compound  space group  case  method  volume [Å³ per atom]  experiment
CsRbTiF6  P3m1  -  DFT (PBEsol)  17.3  -
Zr<sub>2</sub>HfCN<sub>2</sub>  C2/c, No. 15  -  DFT (PBE)  12.3  -
MgGeN<sub>2</sub>  P3m1, No. 156  +0.5% (0001) biaxial strain  DFT (PBEsol)  12.1  -
Sn<sub>2</sub>GePb  P3m1, No. 156  -1% [0001] uniaxial strain  PET-MAD-S 1.6 (machine-learned potential)  33.6  -
Cd3S2Se  Cm  -0.75% biaxial strain in the (100) plane  Stillinger-Weber (force field)  25.5  -
InB<sub>3</sub>As<sub>4</sub>  P-43m, No. 215  -  CHGNet 0.3.0 (machine-learned potential)  17.3  -
TaInSr<sub>2</sub>O<sub>6</sub>  C2/m, No. 12  +1% (100) biaxial strain  DFT (PBE)  14.0  unstrained TaInSr2O6 (C2/m): volume 13.61 Å³/atom (diffraction)
NaCl-type SnSb  -  -  DFT (PBEsol)  28.0  volume 28.79 Å³/atom (diffraction)
Sn<sub>2</sub>V  P6<sub>4</sub>22, No. 181  +2.4% [0001] uniaxial strain  DFT (PBEsol)  19.3  unstrained Sn2V (Fddd): volume 20.24 Å³/atom (diffraction)
Hf<sub>3</sub>SSe<sub>5</sub>  P3m1, No. 156  -  PET-OMAD-S+D3(BJ) (machine-learned potential)  22.1  -
LiGaSTe  R3m  -  PET-MAD-S 1.6+D3(BJ) (machine-learned potential)  24.5  -
KC  I4<sub>1</sub>/acd, No. 142  -  DFT (PBEsol)  25.7  volume 26.00 Å³/atom (diffraction)
TiSi<sub>3</sub>O<sub>8</sub>  P3m1, No. 156  -  DFT (PBE)  19.0  -
tetragonal perovskite TiBaO<sub>3</sub>  -  -  SevenNet-l3i5 (machine-learned potential)  13.5  volume 12.86 Å³/atom (diffraction)
Nb<sub>4</sub>TiZrSi<sub>12</sub>  P2, No. 3  -  PET-MAD-S 1.6 (machine-learned potential)  14.7  -
TaTe4  P4/mcc  -1.2% biaxial strain in the (001) plane  PET-MAD-S 1.6 (machine-learned potential)  29.6  unstrained TaTe4 (P4cc): volume 28.89 Å³/atom (diffraction)
AlGaNAs  Pmm2, No. 25  +0.75% (001) biaxial strain  PET-OMat-S (machine-learned potential)  16.7  -
Sr<sub>3</sub>AsBi  Pm-3m, No. 221  -  DFT (PBE)  40.7  -
Sn<sub>5</sub>MgO<sub>6</sub>  P4mm, No. 99  -  rev-vdW-DF2  17.9  -
AlBNP  P3m1, No. 156  -  DFT (PBEsol)  11.4  -
Zn<sub>3</sub>Cd<sub>3</sub>Mg<sub>2</sub>O<sub>8</sub>  P3m1, No. 156  -2.4% [0001] uniaxial strain  DFT (PBEsol)  13.4  -
Pt10GaAlP2  Pmmm  +3% uniaxial strain along [100]  SevenNet-0 (machine-learned potential)  15.5  -
CaMgGe  F-43m  -2% biaxial strain in the (111) plane  r2SCAN meta-GGA  25.2  -
rock-salt LaAs  -  +0.5% [111] uniaxial strain  rSCAN  29.8  unstrained LaAs (Fm-3m): volume 28.72 Å³/atom (diffraction)
C40 VSi<sub>2</sub>  P6<sub>2</sub>22, No. 180  -  MACE-MPA-0 (machine-learned potential)  12.6  volume 12.82 Å³/atom (diffraction)
AlGaP<sub>2</sub>  R3m, No. 160  -  DFT (PBEsol)  20.3  -
Li<sub>4</sub>SiO<sub>4</sub>  Cmcm, No. 63  -  rigid-ion Morse (force field)  9.2  -
w-InN  -  -0.75% (0001) biaxial strain  DFT (PBE)  15.9  unstrained InN (P63mc): volume 15.39 Å³/atom (diffraction)
Ti<sub>4</sub>CN<sub>3</sub>  Cmmm, No. 65  +1.6% (010) biaxial strain  GFN1-xTB (tight binding)  9.5  -
3R-MoSSe  -  -1% (0001) biaxial strain  MACE-MPA-0+D3(BJ) (machine-learned potential)  18.4  -
LaRu3Si2  P6/mmm  -  SevenNet-l3i5 (machine-learned potential)  16.9  LaRu3Si2 (P63/m): volume 16.55 Å³/atom (diffraction)
Sc2In3AlN6  Amm2  -1.5% uniaxial strain along [010]  DFT (PBEsol)  11.5  -